Simulation summary

Na$_{2}$C$_{2}$O$_{4}$ (sodium oxalate) (I4$_{1}$/amd), window: 100 400
functional: DFT (PBEsol)
frequency of the most intense Raman mode in the 100–400 cm⁻¹ range: 118 cm⁻¹
differential Raman cross-section per unit volume of the most intense peak between 100 and 400 cm⁻¹: 84.7 10⁻⁹ per cm and steradian
total Raman efficiency S$_{tot}$ in the 100–400 cm⁻¹ window without LO lines: 99.2 10⁻⁹ per cm and steradian
peak area of the strongest Raman mode in the 100–400 cm⁻¹ region normalized to the area of the entire spectrum: 55 %
maximum phonon frequency ω$_{max}$ at the Gamma point (no NAC): 1581 cm⁻¹
measured: Na2C2O4 (P21/c): highest zone-centre phonon 1643 cm⁻¹ (Raman microprobe)

elpasolite CLLC (Fm$\bar{3}$m), window: 100 400
functional: DFT (PBEsol)
frequency of the most intense Raman mode in the 100–400 cm⁻¹ range: 113 cm⁻¹
differential Raman cross-section per unit volume of the most intense peak between 100 and 400 cm⁻¹: 212.6 10⁻⁹ per cm and steradian
total Raman efficiency S$_{tot}$ in the 100–400 cm⁻¹ window without LO lines: 291.9 10⁻⁹ per cm and steradian
area of the strongest Raman peak at 100–400 cm⁻¹ normalized to the total area above 50 cm⁻¹ (LO phonons omitted): 73 %
maximum phonon frequency ω$_{max}$ at the Gamma point (no NAC): 275 cm⁻¹